Compound & Symmetry & Case & Functional & Remark & Result & observed \\
\hline
calcite-type AlBO$_3$ & R-3c & - & GGA-PBE & - & density ρ 3.487 g cm⁻³; average nearest-neighbor distance 1.498 angstrom; cell length a 4.507 angstrom; unit cell dimension c 13.93 angstrom; mean distance between the aluminum site and the 6 closest atoms 1.948 angstrom & a = 4.464, c = 13.745 Å (diffraction) \\
Cd2ZnTe3 & P3m1 & - & GGA-PBE & - & B$_0$ 37 GPa & - \\
NbPtS$_4$ & P2/m & - & r²SCAN & doubtful: it includes the strain energy of another functional's geometry & formation enthalpy -0.68 eV per atom & - \\
Al$_6$Co$_2$Ni & P-3m1 & - & DFT-LDA & - & density ρ 4.337 g cm⁻³; average nearest-neighbor distance 2.404 angstrom; cell length a 3.945 angstrom; unit cell dimension c 9.615 angstrom; average first-shell bond length around the Al site 2.534 angstrom & - \\
N$_4$Zr$_3$ & Fd-3m & - & PET-OMAD-S (machine-learned potential) & - & mean atomic volume 13.3 Å3/atom & N4Zr3 (I-43d): volume = 10.94 Å³/atom (diffraction) \\
Ga$_4$NSb$_3$ & Amm2 & with the lattice vectors of In$_4$NSb$_3$ & DFT-LDA & - & average nearest-neighbor distance 2.379 angstrom & - \\
Sb$_2$SrZn$_2$ & P-3m1 & - & PBE+D3(BJ) & - & mean atomic volume 26.8 Å3/atom & volume = 27.06 Å³/atom (diffraction) \\
CdP$_4$ & P2$_1$/c & [001] axis strained uniaxially by +2.25% & GGA-PBEsol & - & cell length a 5.189 angstrom; b lattice parameter 5.092 angstrom; unit cell dimension c 7.772 angstrom; density ρ 3.875 g cm⁻³; average nearest-neighbor distance 2.275 angstrom; shortest center-to-vertex distance in the P coordination polyhedron 2.188 angstrom & CdP4 (P21/c): a = 5.27, b = 5.19, c = 7.66 Å (X-ray diffraction, on the paper's own axes); unstrained CdP4 (monoclinic, P21/c): density = 3.9 g/cm³ \\
Br$_3$Ca$_2$PSn & P4/mmm & - & r²SCAN & - & cell length a 5.941 angstrom; unit cell dimension c 5.867 angstrom; density ρ 3.765 g cm⁻³; average nearest-neighbor distance 2.939 angstrom; shortest center-to-vertex distance in the Br coordination polyhedron 2.934 angstrom; maximum first-shell Br–neighbour separation r$_{max}$ 2.971 angstrom & - \\
Al$_2$C$_4$Hf$_3$Nb$_3$ & P3m1 & at a pressure of 8 GPa & GGA-PBEsol & - & mean atomic volume 13.5 Å3/atom & - \\
ordered Sc$_{0.25}$Ga$_{0.25}$Al$_{0.5}$N & P-42m & - & PET-OMat-S (machine-learned potential) & - & elastic stiffness coefficient c$_{44}$ 103.3 GPa; Poisson's ratio ν$_H$ in the Hill approximation 0.295; longitudinal wave velocity of the polycrystalline aggregate 8.313 km/s; polycrystalline transverse sound velocity 4.480 km/s; Debye temperature Θ$_D$ from the average sound velocity 652.0 K & - \\
BGaP$_2$ & R3m & [0001] axis strained uniaxially by +0.5% & MACE-MPA-0 (machine-learned potential) & - & min. optical phonon freq. at Γ (imag. as negative) 118.9 cm-1 & - \\
Cr$_2$FH & P-4m2 & - & GGA-PBE & not the ground state & net magnetic moment μ 1.37 μB per atom & - \\
B$_7$InN$_8$ & Cmm2 & - & PBE+D3(BJ) & - & electron effective mass 0.74 m₀ & - \\
CdO$_2$Sn & P2$_1$/m & - & r²SCAN & doubtful: it includes the strain energy of another functional's geometry & formation enthalpy -1.27 eV per atom & - \\
CRe$_2$SiY & Cmcm & [001] axis strained uniaxially by +1.5% & r²SCAN & - & mean atomic volume 15.6 Å3/atom & - \\
γ-CuTi & - & [110] axis strained uniaxially by +1.5% & r²SCAN & - & mean atomic volume 14.2 Å3/atom & unstrained CuTi (P4/nmm): volume = 14.22 Å³/atom (diffraction) \\
Al$_7$Rh$_3$TaW & P312 & - & GGA-PBE & - & formation enthalpy -0.36 eV per atom & - \\
As$_2$DyMn$_8$P$_3$ & Pmmn & - & GGA-PBE & - & formation enthalpy -0.50 eV per atom & - \\
ordered Sn$_{0.1}$Si$_{0.4}$Ge$_{0.5}$ & I-4m2 & - & GFN1-xTB (tight binding) & - & calculated direct band gap 0.276 eV & - \\
N$_2$TaV & P-6 & - & GGA-PBE & - & cell length a 5.093 angstrom; unit cell dimension c 5.595 angstrom; density ρ 10.30 g cm⁻³; average nearest-neighbor distance 2.047 angstrom & - \\
HfB2 & P6/mmm & on the lattice of AlB2 & r²SCAN & - & min. optical phonon freq. at Γ (imag. as negative) 555.9 cm-1 & - \\
LiAgH3 & R3c & - & PBE+D4 & - & calculated E$_g$ 0.00 eV & - \\
ordered Mg$_{0.5}$Cd$_{0.5}$S & R3m & under biaxial strain of -3% in the (10-10) plane & GGA-PBEsol & - & static k value 7.8 & - \\